phenacite-type germanium nitride(0001) surface, film thickness 6.2 Å / PBE+D3(BJ) / calculated minimum direct energy gap: 1.250 eV
PtCuTe2 (P4/mmm) / GGA-PBEsol / calculated electronic band gap: 0.0 eV
D019 WCo3(0001) surface, film thickness 4.0 Å / GGA-PBEsol / net spin moment: 0.5 μ_B/atom
BiSbSe3 (C2/m), isolated sheet, 2L / HSE06 / calculated electronic band gap: 0.9 eV
ordered Ta0.75Nb0.25C (Pm-3m) / LDA / formation energy from the elements: -0.7 eV per atom
Ge (germanium) / GGA-PBEsol / V/N: 23 Å^3/atom [lab value: volume 22.63 Å³/atom (diffraction)]
MoSiC2 (P3m1), B on the C site (site 4 of 6), 1 of 24 replaced / r²SCAN (remark: doubtful: it includes the strain energy of another functional's geometry) / substitutional energy: 0.4 eV
HfZrSnS6, isolated sheet / GGA-PBE / EA: 5.9 eV
Fe3Ga, (110) film, about 8 Å thick / GGA-PBE / work function: 4.7 eV
MgGe2Br6 (P-3m1), Sb on the Ge site, 1 of 8 replaced / RPBE (remark: doubtful: the moment doesn't fit the electron count, so bands are partly filled on this k-mesh) / net spin magnetic moment per cell: 0.773 μB / highest spin magnetic moment among all atomic sites: 0.227 μB
SnGeSiN4 (Pm), C on the N site (site 8 of 8), C doping level: 6.25% / GGA-PBEsol / net spin magnetic moment per cell: 1 μB / highest spin magnetic moment among all atomic sites: 0.407 μB
Ti2ReB2 (P4/mbm), Cr on the Re site, 1 of 6 replaced / GGA-PBEsol / near-Fermi-level density of states (DOS, window half-width ≈ 0.4 eV): 0.333 states/eV per atom
W2MoSi6 (C222) / PET-MAD-S 1.6 (machine-learned potential) / bulk modulus K: 201 GPa
B2 AuZn, neutral interstitial B atom, 32-site supercell, μ_Au at the Au-rich limit / r²SCAN (remark: doubtful: it includes the strain energy of another functional's geometry) / ΔEf: 2.5 eV
ordered In0.8Ga0.2As (Imm2) / PET-MAD-S 1.6+D3(BJ) (machine-learned potential) / shear modulus (VRH average): 27.60 GPa / Young's modulus E in the Hill approximation: 71.52 GPa / νH: 0.296 / empirical Vickers hardness estimate: 4.167 GPa / polycrystalline longitudinal sound velocity: 4.125 km/s / polycrystalline shear wave velocity: 2.221 km/s
ordered Ga0.5Al0.5P(11-20) surface (P3m1), film thickness 5.7 Å / PET-OMAD-S+D3(BJ) (machine-learned potential) / surface energy per unit area: 1.2 J m-2
MgHfRe2Fe2 (Pm), neutral Re monovacancy (site 3 of 4), 36-atom host supercell / GGA-PBEsol / near-Fermi-level density of states (DOS, window half-width ≈ 0.4 eV): 0.913 states/eV per atom / degree of spin polarisation around EF: -4.92 % / highest spin magnetic moment among all atomic sites: 1.437 μB
RbNbO3 (P4mm), neutral Rb vacancy, 30-atom cell, from the pure elements / RPBE (remark: doubtful: it includes the strain energy of another functional's geometry) / ΔEf: 3.6 eV
ThRhSi3 (I4mm), Al on the Si site (4-fold site), 1 of 15 replaced / r²SCAN / a: 4.254 Å / lattice constant c: 9.765 Å / mean dopant-site bond length (CN = 4): 2.528 Å / per-atom volume change ΔV/V0: 0.635 %
ordered Ge0.5Si0.5O2 (Cmmm), Al on the Si site, 1 of 8 replaced / GGA-PBE / calculated maximum gap around the Fermi energy: 2.743 eV / calculated HOMO-LUMO gap: 0.000 eV
LiMnAs (P4/nmm) / GGA-PBEsol (remark: not the ground state) / formation energy from the elements: -0.3 eV per atom
4H-Ag (P63/mmc), (0001) surface, 7.0 Å film / GGA-PBEsol / average nearest-neighbor distance: 2.851 Å / vertical distance between the film's topmost and bottommost nuclei: 4.637 Å / minimum distance between any two atoms: 2.851 Å
Al2In2PAs2Sb (Pmm2) / GGA-PBE / formation energy from the elements: -0.3 eV per atom
rock salt tin monophosphide(001) surface, film thickness 5.6 Å / SevenNet-0 (machine-learned potential) / surface energy per unit area: 0.2 J m-2
ordered CsI0.5Br0.5 (P4/mmm) / GGA-PBE (remark: doubtful: it includes the strain energy of another functional's geometry) / mixing energy relative to CsI and CsBr in the Fm-3m structure: 13.08 meV atom⁻¹
Al3As2P (Imm2) / GGA-PBE / V/N: 23 Å^3/atom
InVC2 (P3m1), neutral Li interstitial, 36-atom cell / GGA-PBE (remark: doubtful: the moment doesn't fit the electron count, so bands are partly filled on this k-mesh) / net spin magnetic moment per cell: 0.556 μB / highest spin magnetic moment among all atomic sites: 0.053 μB
NiAl2(11-20) surface (P-3m1), film thickness 4.2 Å / GGA-PBE / near-Fermi-level density of states (DOS, window half-width ≈ 0.2 eV): 0.585 states/eV per atom
Ti3CN2 (Immm), (001) surface, 9.0 Å film / r²SCAN (remark: doubtful: it includes the strain energy of another functional's geometry) / surface energy per unit area: 2.9 J m-2
SnGe4Si(11-20) surface (P3m1), d_slab = 4.1 Å, hydrogen termination / LDA / EA: 3.3 eV
PtPdSe2S2 (P2_1/c), neutral antisite Pt on the Pd sublattice, 24 atoms per supercell, pure elements as reference / LDA / ΔEf: 0.1 eV
WMoGeSi3(010) surface (Amm2), film thickness 4.6 Å / PW91 (remark: doubtful: it includes the strain energy of another functional's geometry) / surface energy per unit area: 1.9 J m-2